First-principles data

According to DFT (r2SCAN), LiCo2Pd4Cu (R-3m) has a formation enthalpy of -0.12 eV/atom.
At the DFT (r2SCAN) level, Ba₂CoNiO₆ (#164) shows a theoretical density of 6.12 g/cm³, an energy above the convex hull of competing phases of 5 meV per atom and a cohesive energy of 5.05 eV/atom.
At the r²SCAN+U level, GaLa₂MnO₆ (#12) (remark: the magnetic order is undecided) shows a magnetization M of 0.40 Bohr magnetons per atom.
At the hybrid DFT (HSE06) level, BaPbAu2Se4 (I222) shows a calculated energy gap of 0.24 eV.
According to hybrid DFT (HSE06), HfSnSeS2 (Pnma) has a calculated direct band gap of 1.38 eV.
At the DFT (r2SCAN) level, Al₃NTi₅ (#193) shows a V/N of 15.0 Å3/atom.
According to hybrid DFT (HSE06), C₂Mg₃N₄O (#164) has a calculated direct band gap of 4.98 eV.
According to DFT (r2SCAN), RbCuO2 (Cmcm) (no spin) has a calculated direct band gap of 1.74 eV.
At the r²SCAN+rVV10 level, CuO₅PV (#9) shows a maximum local moment m_max of 1.10 Bohr magnetons, a saturation magnetic polarisation Js of 0.13 T and a magnetic energy difference ΔE = E_other − EFM (lowest-energy other order) of 19.7 meV per magnetic atom.
According to DFT (r2SCAN), BeCoSc (#63) has a K0 of 116 GPa.
At the DFT (PBE) level, CaMg(TeO3)2 (R3) shows a theoretical density of 3.68 g/cm³, an energy above the convex hull of competing phases of 50 meV per atom and a cohesive energy of 4.49 eV/atom.
At the hybrid DFT (HSE06) level, IrP₃Si₃ (#8) shows a calculated energy gap of 1.96 eV. When IrP3Si3 (Cm) is measured, the smallest direct gap is 1.8 eV (powder, diffuse reflectance).
At the DFT (PBE) level, CdCuF₄ (#148) shows a calculated energy gap of 1.07 eV.
According to DFT (r2SCAN), hP16-WB3 (P63/mmc) has a V/N of 9.2 Å3/atom.
At the r²SCAN+rVV10 level, ClCs₅S₂ (#19) shows a calculated energy gap of 2.59 eV.
According to DD-r²SCANH with spin-orbit coupling, Sr(OH)F (Cm) has an excess of the smallest direct bandgap over the fundamental bandgap at the DD-r2SCANH level of 0.00 eV.
At the DFT (r2SCAN) level, B₂BeC₂ (#62) shows a K0 of 192 GPa.
According to r²SCAN+rVV10, CrO₄W (#12) has a magnetization M of 0.00 Bohr magnetons per atom.
At the r²SCAN+rVV10 level, Br₆K₂LuRb (#7) shows a theoretical density of 3.89 g/cm³, an energy above the convex hull of competing phases of 8 meV per atom and a cohesive energy of 3.66 eV/atom.
At the HSEsol level, Ag₂BaSe₂ (#164) shows a calculated direct band gap of 1.51 eV, a theoretical density of 6.60 g/cm³ and an energy above the convex hull of competing phases of 6 meV per atom.
At the rev-vdW-DF2 level, LiSbS2 (C2/c) shows a formation enthalpy of -0.74 eV/atom.
According to DFT (r2SCAN), NaCuV2O6 (R-3) has a formation enthalpy of -2.18 eV/atom.
At the DFT (r2SCAN) level, CaF₉Na₂Pa (#123) shows a formation enthalpy of -3.72 eV/atom.
According to hybrid DFT (HSE06), BrClSn (#62) has a calculated direct band gap of 3.40 eV.